Crystal & Symmetry & Case & Method & Remark & Volume per atom [Å³/atom] & experimental value \\
\hline
Cu4 In1 Zr1 & F$\bar{4}$3m & - & GGA-PBEsol & - & 14.3 & - \\
Ba1 Ca1 Co1 Mn1 O5 & I4/mmm & +2% [001] uniaxial strain & GGA-PBEsol & doubtful & 11.9 & - \\
Co4 Lu1 Nb1 & F$\bar{4}$3m & - & GGA-PBEsol & - & 12.9 & - \\
Ag1 Ni1 & Pmma & spins antiparallel between neighbouring (100) planes & GGA-PBEsol & - & 13.5 & - \\
HPC-bismuth oxide & - & - & GGA-PBEsol & - & 14.9 & Bi2O3 (P-421c): volume = 16.91 Å³/atom (diffraction) \\
Cu6 F8 Sr1 & R$\bar{3}$ & (0001) in-plane biaxial strain of +1.5% & GGA-PBEsol & - & 12.4 & - \\
SiO2 & P6322 & -3% uniaxial strain along [1-100] & MACE-MPA-0 (machine-learned potential) & - & 15.4 & unstrained SiO2 (P3121): volume = 12.56 Å³/atom (diffraction) \\
indium niobate (InNbO$_{4}$) & P$\bar{1}$ & - & r²SCAN+rVV10 & doubtful: the cell isn't fully relaxed & 11.5 & InNbO4 (P2/c): volume = 11.96 Å³/atom (diffraction) \\
Cs2Ba2PAs & P4mm & - & GGA-PBEsol & - & 42.0 & - \\
Ba1 Ir1 Mg1 Sr1 & R3m & (0001) in-plane biaxial strain of +2.4% & GGA-PBEsol & - & 36.4 & - \\
Fe1 Pt2 Si1 & Fmmm & - & PET-OMat-S (machine-learned potential) & - & 14.0 & - \\
Sc2 Se2 Te1 & Immm & (001) in-plane biaxial strain of -1% & r2SCAN meta-GGA & - & 26.7 & - \\
Co2 Pt1 & P$\bar{3}$m1 & (0001) in-plane biaxial strain of +2% & MACE-MPA-0 (machine-learned potential) & - & 13.3 & - \\
Zn2Cd3S3Se2 & R3m & - & r2SCAN meta-GGA & - & 24.3 & - \\
Fe3 Zn1 & R$\bar{3}$m & spins antiparallel between neighbouring (11$\bar{2}$0) planes & GGA-PBEsol & - & 10.9 & - \\
Mo3 Re1 Se4 Te4 & Pm & - & rev-vdW-DF2 & - & 22.7 & - \\
CsBrF2 & R-3m & - & GGA-PBEsol & - & 30.7 & - \\
triclinic copper tungstate & - & (001) in-plane biaxial strain of -1.2% & r2SCAN meta-GGA & - & 11.0 & unstrained CuWO4 (P-1): volume = 11.10 Å³/atom (diffraction) \\
Al4 Fe5 Si1 & P4/mmm & - & GGA-PBEsol & - & 11.2 & - \\
ordered GaTe$_{0.5}$Se$_{0.5}$ & Ima2 & (001) in-plane biaxial strain of +3% & MACE-MPA-0 (machine-learned potential) & - & 27.3 & - \\
S1 Se3 Ta1 V1 & P3m1 & - & rev-vdW-DF2 & - & 20.1 & - \\
In5AlP6 & Pm & - & HSE06 hybrid DFT & - & 24.7 & - \\
Au5 La1 & P6/mmm & - & SCAN+rVV10 & - & 20.3 & - \\
Sn2 Sr3 Zn2 & Immm & (001) in-plane biaxial strain of -3% & r2SCAN meta-GGA & - & 29.9 & - \\